Simulation summary

We ran r2SCAN+rVV10 on Ga3AlP4 [I-42m] and found that its K_0 is 91 GPa.

We ran r²SCAN on the (312) BeCd11Mg4Te16 surface [I-42m] and found that its E_surf is 0.44 J/m2.

When Cu7Si [Fm-3m] is calculated with r²SCAN, the formation energy from the elements is -0.04 eV per atom.

When Ga7Ag8YTe8S8 [P1] is calculated with HSEsol, the calculated SOC-corrected band gap is 1.50 eV, the density ρ is 5.53 g/cc and the decomposition energy (negative if stable) is 75 meV atom⁻¹.

When MnSnP2O8 [P21/m] is calculated with HSE06, the mean atomic volume is 12.6 Å³/atom.

We ran RPBE on the (010) surface of La3Co2TlSn6 [Cmmm] and found that its RPBE E_ads(CO2, molecular) is -1.12 eV.

We ran RPBE on the (001) surface of TiNi6Zn5 [P2/m] (remark: on (001), next to Ni) and found that its DFT-RPBE energy of side-by-side H2 dissociation products is -0.68 eV.

When smithsonite (ZnCO3) is calculated with r²SCAN, the mean atomic volume is 9.3 Å³/atom. Measurements on ZnCO3 (R-3c) find a volume of 9.39 Å³/atom (diffraction).

When B1 NbC is calculated with r2SCAN+rVV10, the mean atomic volume is 11.2 Å³/atom. Experiment gives it a volume of 11.16 Å³/atom (diffraction).

When Hf4AlC2 [Cmcm] is calculated with r²SCAN, the G-modulus is 115 GPa and the elastic modulus (E) is 280 GPa.

We ran RPBE on the (001) TiSc2N3 surface [I4/mmm] (remark: on (001), next to N and Sc) and found that its DFT-RPBE H2 dissociation barrier starting from the gas-phase molecule is 0.851 eV, its transition-state energy E_TS for dissociative adsorption of H2 with the RPBE functional is 0.85 eV and its DFT-RPBE energy of side-by-side H2 dissociation products is 0.82 eV.

We ran r2SCAN+rVV10 on InWO4 [Cmmm] and found that its calculated E_gap is 0.81 eV.